CoY (Cmcm, orthorhombic) (-3% uniaxial strain along [100]) was studied in WC, where its volume equals 19.0 Å³/atom.
Zn2GdSiGe (I4mm, tetragonal) was studied in MACE-MPA-0 (machine-learned potential), where its volume equals 18.3 Å³/atom.
Rb2LiPF6 (Fm-3m) was studied in PET-MAD-S 1.6+D3(BJ) (machine-learned potential), where its volume equals 13.8 Å³/atom.
When AlCu2Ti (Fm-3m) is measured, the volume is 13.66 Å³/atom (diffraction). AlCu2Ti (P4/mmm, tetragonal) was studied in PBEsol, where its volume equals 13.4 Å³/atom.
Within OFR2, Ni4HfMg (F-43m, cubic) (-2.4% biaxial strain in the (001) plane) is found to have a volume of 12.5 Å³/atom.
In experiments on LaVO4 (P21/c), the volume is 13.91 Å³/atom (diffraction). Within PET-OMAD-S (machine-learned potential), LaVO4 (I41/a) is found to have a volume of 13.6 Å³/atom.
MoSe2 (P-6m2, hexagonal) (at 1 GPa) was studied in r²SCAN+D3(BJ), where its volume equals 21.7 Å³/atom.
ordered In0.5Ga0.5P (P3m1, trigonal) (+1.5% biaxial strain in the (0001) plane) was studied in GFN1-xTB (tight binding), where its volume equals 24.6 Å³/atom.
Within PBEsol, HfCrNaTe4 (Cm, monoclinic) (spins alternating (001) planes) is found to have a volume of 29.7 Å³/atom.
As measured, BiAgSe2 (R-3m) at ambient pressure has a volume of 24.77 Å³/atom (diffraction). beta-BiAgSe2 (at 6 GPa) was studied in MACE-MPA-0 (machine-learned potential), where its volume equals 23.2 Å³/atom.
CsBrF2 (R-3m, rhombohedral) was studied in HSE06, where its volume equals 32.1 Å³/atom.
Cu3CoTi4 (I4mm, tetragonal) was studied in HSE06, where its volume equals 13.9 Å³/atom.
WPt4 (I4/m) was studied in SevenNet-l3i5 (machine-learned potential), where its volume equals 15.5 Å³/atom.
Within HSE12, ZnFe2W (P4/mmm, tetragonal) (remark: doubtful) is found to have a volume of 14.2 Å³/atom.
Within PET-OMat-S (machine-learned potential), BiCo2AsS2 (P21, monoclinic) is found to have a volume of 16.2 Å³/atom.
Ag5Pt (C2/m, monoclinic) was studied in PBEsol (remark: doubtful: two programs disagree under PBEsol), where its volume equals 16.2 Å³/atom.
C6HCl2N3O6 (C2, monoclinic) was studied in r²SCAN+D3(BJ), where its volume equals 13.4 Å³/atom.
Within PBEsol, InAl2B2BiSb4 (Imm2, orthorhombic) is found to have a volume of 25.1 Å³/atom.
SnLa3N2 (I4/mmm, tetragonal) was studied in PET-OMat-S (machine-learned potential), where its volume equals 24.6 Å³/atom.
La2PbHfO6 (R3) was studied in r2SCAN, where its volume equals 16.2 Å³/atom.
Pb3CdTe4 (P-43m) was studied in GFN1-xTB (tight binding), where its volume equals 42.1 Å³/atom.
When C15H10O2 (P-1) is measured, the volume is 9.78 Å³/atom (296 K, diffraction). C15H10O2 (P-1, triclinic) was studied in HSE06+D3(BJ), where its volume equals 9.4 Å³/atom.
Y8Fe2InGa5 (I4/mmm) was studied in PBEsol, where its volume equals 21.6 Å³/atom.
Within r2SCAN, ordered PbCd0.5Zn0.5Se2 (P3m1, trigonal) is found to have a volume of 31.6 Å³/atom.